Calculated properties

Within DFT (r2SCAN), Mn2FeAl3 in C2/m is found to have a largest atomic moment of 3.19 μB, a magnetisation of 0.00 T, a size of the spin polarisation at Fermi level of 0.00 % and a lead of parallel spins over the best other order of -32 meV per magnetic atom.

Cu₂SiSe₃ in #9 was studied in strained cells' stresses (r2SCAN+rVV10), where its longitudinal modulus, as AMSET was given it equals 118 GPa.

Within r2SCANh, pseudowollastonite-type barium metagermanate in #15 is found to have a volume of 18.2 Å³ per atom.

Within r2SCAN+rVV10, Sb₃Te₂ in #166 is found to have a magnetic moment of 0.00 μB per atom.

Within DFT (r2SCAN), Y₄Ni₃Rh in #25 is found to have a density of 6.45 g/cm³, an energy above competing phases of 9 meV/atom, a cohesive energy of 4.97 eV/atom and a states at Fermi level of 0.70 per eV per atom.

The (001) surface plane of Ti₂AlSi₃ in #38 was studied in DFT (r2SCAN), where its surface energy equals 1.64 J/m².

Ti₂SnO₆ in #136 was studied in DFT (r2SCAN), where its formation energy equals -2.81 eV per atom.

Within rev-vdW-DF2, Ca2Ga2Br in P63/mmc is found to have a density of 3.95 g/cm³, an energy above competing phases of 24 meV/atom and a states at Fermi level of 0.34 per eV per atom.

Measurements on Li2MgGeO4 (orthorhombic Pmn2_1, Pmn21) find a band gap of 5.47 eV (powder, 300 K, diffuse reflectance spectroscopy). Within hybrid DFT (HSE06), Li2MgGeO4 in Pc is found to have a calculated band gap of 5.90 eV.

Bi8Se3 in R-3m was studied in Boltzmann equation in r2SCAN+rVV10 (remark: without scattering by electrons; metallic, and in good metals electrons carry most of the heat; the lattice part leaves out scattering by electrons, so may be too high), where its mean lattice thermal conductivity at 300 K by the Boltzmann equation in r2SCAN equals 1.32 W/(m K).

Within DFT (r2SCAN), CeZr₇O₁₆ in #115 is found to have a magnetic moment of 0.00 μB per atom.

Within DFT (r2SCAN), Sc4In2O in I4/mmm (remark: without scattering by electrons; metallic, and in good metals electrons carry most of the heat; the lattice part leaves out scattering by electrons, so may be too high) is found to have a lattice thermal conductivity along a at 300 K by the Boltzmann equation in r2SCAN of 8.43 W/(m K), a lattice thermal conductivity along b at 300 K by the Boltzmann equation in r2SCAN of 8.43 W/(m K), a lattice thermal conductivity along c at 300 K by the Boltzmann equation in r2SCAN of 1.97 W/(m K), a mean lattice thermal conductivity with one isotope of each element at 300 K by the Boltzmann equation in r2SCAN of 6.28 W/(m K) and a lattice thermal conductivity in its best direction at 300 K by the Boltzmann equation in r2SCAN of 8.43 W/(m K).

Within r2SCAN+rVV10, AgCd₂InS₄ in #31 is found to have a change of the mean refractive index with pressure of 0.42 10⁻³ per GPa, a largest stress-optic coefficient of 40.3 per TPa, a largest acousto-optic figure of merit for longitudinal sound of 9.15 10⁻¹⁵ s³/kg and a largest Brillouin figure n⁷p²/ρv of 169 10⁻⁹ m² s/kg.

Within hybrid DFT (HSE06), Sc₂Ti₂O₇ in #12 is found to have a magnetic moment of 0.00 μB per atom.

Within r2SCAN+rVV10, the (010) surface plane of TaW₂ in #69 is found to have a work function of 4.94 eV.

MgCoNi in #74 was studied in DFT (r2SCAN), where its largest atomic moment equals 1.86 μB, its magnetisation equals 0.62 T, its size of the spin polarisation at Fermi level equals 39 % and its lead of parallel spins over the best other order equals 25 meV per magnetic atom.

Within DFT (PBEsol), NaBa₂O in #67 (wavelength: 555, thickness: 200) is found to have a least plasma energy over polarisations of 2.02 eV, a ratio of the second-greatest to the greatest of the three principal plasma energies of 0.89, a width of the clear window above the lowest plasmon of 0.72 eV, a reflectance at 555 nm of 46 %, a plasmonic quality −ε1/ε2 at 555 nm of 0.91 and a lightness L* of 72.9.

Rh₂TeO₆ in #58 was studied in r2SCAN+U, where its share of the heat-carrying phonons' scattering that is by four-phonon collisions at 300 K by the Boltzmann equation in r2SCAN+U equals 3.4 %.

Within DFT (r2SCAN), BaCaSn in #62 is found to have a bulk modulus of 30 GPa.

Cu₂TeSe₂ in #12 was studied in r2SCAN+rVV10, from the optical spectrum, where its plasma energy of the free electrons equals 4.36 eV.

Within DFT (r2SCAN), the (111) surface plane of BaSrDySbO₆ in #216 (remark: perhaps lowered by a distortion) is found to have a surface energy of 1.67 J/m².

ScTi₂N₂ in #71 was studied in isotropic Eliashberg theory in r2SCAN, where its superconducting temperature by isotropic Eliashberg theory equals 3.8 K.

BeHgSi₂As₄ in #82 was studied in DFT (r2SCAN), where its shear modulus equals 47 GPa and its Young's modulus equals 116 GPa.

Within DFT (r2SCAN), double perovskite La₂MnTiO₆ (remark: with a line 86% as strong at 203 cm⁻¹) is found to have a frequency of the strongest infrared line of 348 cm⁻¹.

ordered MgSe₀.₈S₀.₂ in #36 (temperature: 900, bands: hse06, carriers: electrons, doping: 19) was studied in strained cells' stresses (r2SCAN), where its longitudinal modulus, as AMSET was given it equals 75 GPa.

Within DFT (r2SCAN), Sc₂Co₂Al in #71 is found to have a formation energy of -0.37 eV per atom.

TlCu₄Se₃ in #123 was studied in DFT (r2SCAN), where its density equals 7.45 g/cm³, its energy above competing phases equals 18 meV/atom, its cohesive energy equals 3.40 eV/atom and its states at Fermi level equals 0.35 per eV per atom.

Within DFT (r2SCAN), the (103) surface plane of UIr₂Si₂ in #139 is found to have a surface energy of 1.81 J/m².

Within DFT (r2SCAN), LiYCu₂P₂ in #164 is found to have a formation energy of -0.91 eV per atom.

Within DFT (r2SCAN), the (112) surface plane of ScHf₂Ga₃ in #44 is found to have a surface energy of 1.62 J/m².

Within DFT (r2SCAN), the (101̄4) surface plane of ordered GeTe₀.₇₅Se₀.₂₅ in #160 is found to have a surface energy of 0.20 J/m².

silicon monoselenide (SiSe) in #63 was studied in B3LYP, where its electronic permittivity equals 3.71, its lowest optical vibration at Γ equals 54 cm⁻¹ and its highest vibration at Γ, with the longitudinal shift equals 514 cm⁻¹.